When Hf$_{3}$SnO$_{8}$ (P2, No. 3) (temperature: 300, grain: 1) is calculated with r²SCAN, the lattice thermal conductivity along c at 300 K by the Boltzmann equation in r2SCAN is 12.74 W/(m K). When wolframite-type GaTaO$_{4}$ (temperature: 300) is calculated with r²SCAN, the lattice thermal conductivity along c at 300 K by the Boltzmann equation in r2SCAN is 11.73 W/(m K). We ran r²SCAN on LiTaTeO$_{6}$ (P$\bar{3}$1c, No. 163) (temperature: 300) and found that its lattice thermal conductivity along c at 300 K by the Boltzmann equation in r2SCAN is 17.64 W/(m K). We ran r²SCAN on Mg$_{3}$MoO$_{6}$ (R$\bar{3}$, No. 148) (temperature: 300) and found that its lattice thermal conductivity along c at 300 K by the Boltzmann equation in r2SCAN is 3.04 W/(m K). When GaAl$_{2}$N$_{3}$ (Cmc2$_{1}$, No. 36) (temperature: 300) is calculated with r²SCAN, the lattice thermal conductivity along c at 300 K by the Boltzmann equation in r2SCAN is 113.31 W/(m K) and the rise in the lattice thermal conductivity in r2SCAN at 300 K with one isotope of each element is 3.63 %. When Li$_{2}$CdTiO$_{4}$ (Pmn2$_{1}$, No. 31) (temperature: 300, grain: 20) is calculated with r²SCAN, the lattice thermal conductivity along c at 300 K by the Boltzmann equation in r2SCAN is 5.71 W/(m K). When MgHgSe$_{2}$ (I$\bar{4}$2d, No. 122) (temperature: 300, grain: 20) is calculated with r²SCAN, the lattice thermal conductivity along c at 300 K by the Boltzmann equation in r2SCAN is 0.78 W/(m K). When ZrSnO$_{4}$ (P2/c, No. 13) (temperature: 300) is calculated with r²SCAN, the lattice thermal conductivity along c at 300 K by the Boltzmann equation in r2SCAN is 13.79 W/(m K). We ran r²SCAN on Cd$_{2}$ZnSe$_{3}$ (Cc, No. 9) (temperature: 300, grain: 20) and found that its lattice thermal conductivity along c at 300 K by the Boltzmann equation in r2SCAN is 4.58 W/(m K). When Cd2ZnSe3 (alloy, P63mc) is measured, the thermal conductivity is 2.449 W/(m K) (295 K, photopyroelectric diffusivity and effusivity). We ran r²SCAN on α-Si3N4 (P31c) (temperature: 300, grain: 1) and found that its lattice thermal conductivity along c at 300 K by the Boltzmann equation in r2SCAN is 183.31 W/(m K). Measurements on Si3N4 (P31c) find a thermal conductivity of 59 W/(m K) (300 K). When CuZn$_{3}$InS$_{5}$ (C222$_{1}$, No. 20) (temperature: 300) is calculated with r²SCAN, the lattice thermal conductivity along c at 300 K by the Boltzmann equation in r2SCAN is 13.08 W/(m K). We ran r²SCAN+rVV10 on CdZn$_{2}$Se$_{3}$ (Imm2, No. 44) (temperature: 300) and found that its lattice thermal conductivity along c at 300 K by the Boltzmann equation in r2SCAN is 6.90 W/(m K).